{"formula": "L12 FePt3", "sg": "Pm-3m", "xc": "DFT-LDA", "remark": "not the ground state", "DOS within ~0.2 eV of EF [states/eV per atom]": 1.213, "average band velocity magnitude at EF [10⁵ m/s]": 3.084, "spin polarisation near the Fermi level [%]": -38.81, "maximum local spin moment [μB]": 3.102, "measured": "ordered moment 3.3 μB (Cu3Au type, for Fe, atomically ordered, neutron diffraction)"}
{"formula": "Li4RuIrO6", "sg": "C2, monoclinic", "case": "under biaxial strain of +2.4% in the (010) plane", "xc": "HSE", "net magnetization [μB/atom]": 0.2}
{"formula": "ordered CaSe0.5Te0.5", "sg": "R-3m, rhombohedral", "case": "under biaxial strain of -2% in the (10-10) plane", "xc": "PET-OMAD-S (machine-learned potential)", "E_strained − E_unstrained [meV/atom]": 6.224, "mean biaxial stress (tension positive) [GPa]": -1.800}
{"formula": "CsTlI3", "sg": "Pm-3m, cubic", "xc": "PBE+D3(BJ)", "DOS within ~0.2 eV of EF [states/eV per atom]": 0.270}
{"formula": "Sn2ZnTe3", "sg": "P-3m1, trigonal", "xc": "GGA-PBE", "formation enthalpy [eV/atom]": -0.2}
{"formula": "Fe2Pt3Ni3", "sg": "P4mm, tetragonal", "xc": "LDA (VWN)", "DOS within ~0.2 eV of EF [states/eV per atom]": 0.983, "spin polarisation near the Fermi level [%]": -53.51, "maximum local spin moment [μB]": 2.936}
{"formula": "Sn5CuO6", "sg": "Pmm2, orthorhombic", "xc": "optB88-vdW", "DOS within ~0.4 eV of EF [states/eV per atom]": 0.176}
{"formula": "Mn3Fe3Sn2", "sg": "P-6m2, hexagonal", "xc": "PET-OMat-S (machine-learned potential)", "bulk modulus [GPa]": 56}
{"formula": "As3Ga3N4Sb2", "sg": "P3m1, trigonal", "case": "at p = 1 GPa", "xc": "r2SCAN+rVV10", "length of lattice vector a [angstrom]": 3.134, "lattice constant c [angstrom]": 23.63, "volumetric mass density [g/cm3]": 6.061, "average nearest-neighbor distance ⟨dNN⟩ [angstrom]": 2.161, "min. Sb–1NN distance [angstrom]": 2.735, "distance from Sb to its farthest first-shell neighbor [angstrom]": 3.361}
{"formula": "ScGaN2", "sg": "R-3m", "xc": "GGA-PBEsol", "wavenumber of the lowest-lying optical phonon at the Brillouin zone centre (negative if imaginary) [cm⁻¹]": 134.1}
{"formula": "GeSi2O6", "sg": "C2, monoclinic", "case": "uniaxially strained by +1.5% along [010], zero transverse strain", "xc": "GGA-PBE", "average nearest-neighbor distance ⟨dNN⟩ [angstrom]": 1.645, "min. O–1NN distance [angstrom]": 1.628, "distance from O to its farthest first-shell neighbor [angstrom]": 1.754}
{"formula": "Li7NbO6", "sg": "R3, rhombohedral", "case": "under biaxial strain of +1% in the (10-10) plane", "xc": "GGA-PBE", "remark": "doubtful", "CBM effective mass [m0]": 2.60}
{"formula": "CuZnV2O7", "sg": "C2, monoclinic", "xc": "r²SCAN", "net magnetization [μB/atom]": 0.1}
{"formula": "NaLaZr2O6", "sg": "Fm-3m, cubic", "xc": "r²SCAN", "volume per atom [Å3/atom]": 14}
{"formula": "ZrSi5N8", "sg": "I-4", "xc": "GGA-PBE", "volume per atom [Å3/atom]": 11}
{"formula": "CoAl2", "sg": "P-3m1", "xc": "GGA-PBE", "DOS within ~0.2 eV of EF [states/eV per atom]": 0.583, "average band velocity magnitude at EF [10⁵ m/s]": 4.767, "spin polarisation near the Fermi level [%]": -6.92, "maximum local spin moment [μB]": 0.532}
{"formula": "TiPI", "sg": "P3m1", "case": "on the lattice of ZrPI", "xc": "vdW-DF2", "wavenumber of the lowest-lying optical phonon at the Brillouin zone centre (negative if imaginary) [cm⁻¹]": 71.24}
{"formula": "VHfTaTe6", "sg": "P3m1, trigonal", "xc": "PBE+D3(BJ)", "formation enthalpy [eV/atom]": -0.5}
{"formula": "rock-salt tantalum carbide", "sg": "Fm-3m, cubic", "case": "-1.5% axial strain in the [001] direction", "xc": "GGA-PBEsol", "volume per atom [Å3/atom]": 11, "measured": "unstrained TaC (Fm-3m): volume 11.04 Å³/atom (diffraction)"}
{"formula": "hcp copper", "sg": "P63/mmc, hexagonal", "case": "ε_biax = +2.4% in the (11-20) plane, all other strains zero", "xc": "ADP (force field)", "remark": "without LO-TO splitting", "maximum zone-center phonon frequency (no LO-TO splitting) [cm⁻¹]": 228}
{"formula": "Mn2CoPd", "sg": "P4/mmm", "xc": "WC", "net magnetization [μB/atom]": 2.3}
{"formula": "ordered Mg0.2Zn0.8Te", "sg": "R3m, rhombohedral", "xc": "GGA-PBEsol", "volume per atom [Å3/atom]": 29}
{"formula": "CSi7", "sg": "Pm, monoclinic", "xc": "GFN1-xTB (tight binding)", "volume per atom [Å3/atom]": 19}
{"formula": "L10 iron platinum", "xc": "optB88-vdW", "net magnetization [μB/atom]": 1.7, "measured": "net moment 1.7 μB/atom"}
{"formula": "BaZnOSe", "sg": "Pm, monoclinic", "case": "under biaxial strain of +3% in the (001) plane", "xc": "GGA-PBE", "distance from Zn to its farthest first-shell neighbor [angstrom]": 2.018, "ε⊥ (normal to the (001) plane) [%]": -3.080}
{"formula": "Cd2Zn2S3Se", "sg": "Cm, monoclinic", "xc": "SevenNet-l3i5 (machine-learned potential)", "G_Hill [GPa]": 17.73, "Young's modulus E in the Hill approximation [GPa]": 48.18, "Poisson's ratio (Voigt–Reuss–Hill average)": 0.359, "aggregate compressional wave velocity VP [km/s]": 4.191, "transverse wave speed cT in a polycrystalline solid [km/s]": 1.968, "elastic Debye temperature θD [K]": 228.4}
{"formula": "CoSi (cobalt monosilicide)", "sg": "Pnma, orthorhombic", "xc": "GGA-PBE", "remark": "doubtful: it includes the strain energy of another functional's geometry", "ΔE relative to Pmmn [meV/atom]": -101.9}
{"formula": "GaBPAs", "sg": "R3m, rhombohedral", "xc": "r²SCAN", "CBM effective mass [m0]": 0.31}
{"formula": "ZrTi2N3", "sg": "P-3m1", "case": "+3% biaxial strain in the (10-10) plane, other dimensions held", "xc": "GGA-PBEsol", "DOS within ~0.2 eV of EF [states/eV per atom]": 0.398, "E_strained − E_unstrained [meV/atom]": 35.47, "mean biaxial stress (tension positive) [GPa]": 17.65}
{"formula": "Ca2YTaF12", "sg": "C222, orthorhombic", "xc": "PBE0@PBE", "theoretical minimum direct band gap [eV]": 7.889}
{"formula": "MgS", "sg": "Fm-3m", "case": "on the lattice of MgSe", "xc": "PET-OMAD-S (machine-learned potential)", "aggregate compressional wave velocity VP [km/s]": 6.060, "transverse wave speed cT in a polycrystalline solid [km/s]": 3.724, "elastic Debye temperature θD [K]": 449.3}
{"formula": "rhombohedral LaAlO3", "sg": "R-3c", "case": "+1.6% biaxial strain in the (0001) plane", "xc": "GGA-PBE", "remark": "doubtful", "reciprocal of the direction-averaged inverse hole effective mass [m0]": 1.070}